Computed values

bismuth indium selenide BiInSe₃ [R3m, No. 160] by optB86b-vdW -> calculated energy gap 0.65 eV; vs lab value: BiInSe3 (alloy, R-3m): band gap 0.85 eV (film, optical)